formula, symmetry, system, theory, remark, result, lab value
Sn3Sb2As, I4/mmm, "(110) surface, 12.0 Å film", DFT (r2SCAN), -, calculated energy gap 0.0 eV, -
intermetallic Ti3Al, I4/mmm, -, HISS, -, DOS within ~0.4 eV of E_F 0.612 states/eV per atom, -
NiPd5GeSi2 (010) surface, Amm2, 16.9 Å thick, r²SCAN+rVV10, -, surface energy γ 1.8 J m⁻², -
BiSnAuAg4Sb, I2_12_12_1, -, rMS-RPBEl, doubtful: it includes the strain energy of another functional's geometry, enthalpy of formation 0.0 eV per atom, -
Na2TeO3, P2_1/c, "S_O defect (site 3 of 3), 1/24 substitution", hybrid DFT (HSE06), -, calculated widest band gap in the vicinity of the Fermi level 4.283 eV; calculated energy separation between the highest filled and lowest empty states 4.283 eV, -
SrMgZnF6, P312, -, SevenNet-0 (machine-learned potential), -, incompressibility 68 GPa, -
SbGaO2S, P4mm, -, DFT-PBEsol, -, elastic stiffness coefficient c44 1.77 GPa; Hill-averaged Poisson ratio 0.402, -
Ag2CrBr6, R-3, -, optB88-vdW, -, cell volume per atom 27 Å^3/atom, -
MoRh6Sn, P4/mmm, "Bi substituting for Sn, 1 in 4", DFT (r2SCAN), -, substitution energy E_sub 1.3 eV, -
intermetallic TaWAu, -, "film with its surfaces parallel to the (100) planes, approximately 8 Å thick", hybrid DFT (HSE06), -, calculated energy gap 0.0 eV, -
barium silver telluride (BaAg2Te2), Pnma, "(010) surface, 6.9 Å thick", HISS, -, calculated energy gap 1.8 eV, -
intermetallic Mg2Ga (10-10) surface, P-62m, 18.7 Å thick, vdW-DF2, -, DOS within ~0.2 eV of E_F 0.408 states/eV per atom, -
gallium aluminum arsenide (Ga3Al2As5), Cm, "Si_As defect (site 1 of 5), 1/15 substitution", DFT (r2SCAN), -, calculated widest band gap in the vicinity of the Fermi level 1.010 eV; calculated energy separation between the highest filled and lowest empty states 0.000 eV, "Al0.40Ga0.60As (alloy, F-43m): band gap = 1.92 eV (film, 296 K, band-edge photoluminescence peak energy, composition by AES)"
magnesium nitride (Mg3N2), R-3c, "(11-20) surface, 10.8 Å thick", sX-LDA, -, calculated energy gap 1.0 eV, bulk Mg3N2 (Ia-3): band gap = 2.8 eV
scandium indium gallium nitride (Sc2InGaN4), Pmmm, "As_N defect (next to 2 Ga and 4 Sc), 1/16 substitution", PET-OMat-S (machine-learned potential), -, substitution energy E_sub 4.0 eV, -
silver gallium selenide (AgGaSe2), P-4m2, "Ar_i^0 defect, 32-atom supercell, referenced to the pure elements", DFT (r2SCAN), -, formation energy 2.5 eV, -
intermetallic Ta2WMn (110) surface, Fm-3m, 8.8 Å thick, DFT (r2SCAN), doubtful, surface energy γ 2.7 J m⁻², -
intermetallic Sc3RhCu2, -, "film with its surfaces parallel to the (10-10) planes, approx. thickness: 8 Å, orientation: {211} (parent cubic basis), substitution: Ag for outermost Cu", hybrid DFT (HSE06), -, calculated energy gap 0.0 eV, -
ScNiCu, Cmcm, -, PET-OMat-S (machine-learned potential), -, cell volume per atom 15 Å^3/atom, -
hafnium cobalt germanide (Hf4Co7Ge6), Im-3m, -, WC, -, DOS within ~0.4 eV of E_F 0.516 states/eV per atom, -
Cu2CaGeSe4 (100) surface, I-42m, 12.2 Å thick, hybrid DFT (HSE06), -, surface energy γ 0.6 J m⁻², -
VSnPtS6, Cm, -, rVV10, -, net spin moment 0.1 μB/atom, -
intermetallic TaAu2Cu, P4/mmm, "Ta_Cu^0 defect, 32-atom supercell, referenced to the pure elements", DFT (r2SCAN), -, formation energy 1.2 eV, -
erbium iron boride (ErFe2B2), I4/mmm, "(100) surface, 7.1 Å thick", DFT (r2SCAN), -, DOS within ~0.2 eV of E_F 0.644 states/eV per atom; spin polarisation near the Fermi level -14.05 %; maximum spin magnetic moment on a single atom 2.908 μB, -
calcium lead sulfide (CaPb4S5), Immm, "(100) surface, 8.3 Å thick", DFT (r2SCAN), -, surface energy γ 0.4 J m⁻², -
Al3InAs3P, Pm, -, MS2, doubtful: it includes the strain energy of another functional's geometry, "energy of mixing ΔE_mix (reference states: InAl3As4 and InAl3P4, both in space group Pmm2) 3.698 meV/atom", -
Cd2OS, P3m1, "V_S^0 defect, 36 atoms per supercell", B3LYP, -, calculated widest band gap in the vicinity of the Fermi level 1.665 eV; calculated energy separation between the highest filled and lowest empty states 1.665 eV, -
RuFeIrSi, F-43m, "(110) surface, 8.3 Å film", r²SCAN+rVV10, -, DOS within ~0.2 eV of E_F 0.473 states/eV per atom; spin polarisation near the Fermi level 20.16 %; maximum spin magnetic moment on a single atom 3.436 μB, -
Hf2SnSb3, P-4m2, "neutral C interstitial, 24-atom cell", DFT-PBEsol, -, DOS within ~0.4 eV of E_F 0.311 states/eV per atom, -
intermetallic LiScPdSn, F-43m, -, DFT-PBEsol, -, softest optical mode frequency at q = 0 (negative if unstable) 151.0 cm⁻¹, -
magnesium cadmium zinc oxide (MgCd3Zn2O6), Pm, "In_Mg defect, 1/4 substitution", hybrid DFT (HSE06), -, calculated widest band gap in the vicinity of the Fermi level 1.372 eV; calculated energy separation between the highest filled and lowest empty states 0.000 eV, -
intermetallic Hf3Nb6Al5Hg, Pmc2_1, two solute atoms far from each other, HSEsol, doubtful: it includes the strain energy of another functional's geometry, pairwise interaction energy ΔE_int (positive = repulsive) -0.032 eV, -